According to r²SCAN, Hf7RuP16O56 (P1) (remark: the magnetic order is undecided) has a largest atomic moment of 1.15 μB, a magnetisation of 0.02 T and a lead of parallel spins over the best other order of 0.0 meV per magnetic atom.
At the r2SCAN+rVV10 level, a GaLa6Si2(11-21) slab (P-62m) shows a surface energy of 1.01 J/m2.
At the HSE level, ZnAgSmP2 (P3m1) shows an energy of formation of -0.82 eV/atom.
In the lab, BaAg2Ge2 (I4/mmm) shows a volume of 22.42 Å³/atom (diffraction). At the r²SCAN level, BaAg2Ge2 (I4/mmm) shows a volume of 23.1 Å³/atom.
According to r²SCAN, a Ru4MnTa3(001) slab (Pmmm) (remark: on the TaRu side of (001), with the saddle 0.88 eV below the gas) has a barrier to splitting gaseous H2O in r2SCAN of 0.00 eV.
At the r²SCAN level, sulfur dissolved at low concentration in ordered Zr0.125Ti0.875N (Fm-3m) shows a heat of solution of S on N's site of -0.54 eV, a heat of solution of S on N's site at saturation of 2.19 eV and a change of volume by one atom of S on N's site of 11.1 Å³.
According to r²SCAN, WNb12Bi3O36 (P1) has an energy of formation of -2.58 eV/atom.
According to r2SCAN+rVV10, NiHg11Mg4S16 (Fmm2) has a volume of 24.2 Å³/atom.
At the r2SCAN+rVV10 level, Sb3AsTe6 (P2_1/m) shows a density of 5.96 g/cm³, an energy above competing phases of 42 meV/atom and a cohesive energy of 2.70 eV/atom.
According to r²SCAN, a neutral Fe vacancy in Fe2Pt3Al (Cmmm) has a change of the net moment by a vacancy of -3.36 μB.
At the r2SCAN+rVV10 level, an In15YSb16(021) slab (Cm) shows a surface energy of 0.49 J/m2.
According to learned potential, on a structure that it relaxed and DFT didn't, a Ni3BaSi2(11-20) slab (P6_3/mmc) has an adsorption energy of CO by a learned potential, on a structure that it relaxed and DFT didn't of -1.64 eV.
At the r²SCAN level, Ca3Al2Ge2 (Immm) shows an energy of formation of -0.61 eV/atom.
Experiment gives LaNbO4 (monoclinic fergusonite, C2/c) a band gap of 4.35 eV (powder, UV-vis diffuse reflectance). At the r²SCAN level, lanthanum orthoniobate (Cmc2_1) shows a computed band gap of 3.43 eV.
According to G0W0@r2SCAN, Ba3GaN3 (P63/m) (start: r²SCAN) has a least direct gap by G0W0 from r2SCAN of 1.12 eV and an excess of the least direct gap over the band gap by G0W0 from r2SCAN of 0.10 eV.
According to an optimally tuned hybrid with spin-orbit coupling, AlCdCuTe3 (C222_1) has a computed band gap of 2.07 eV.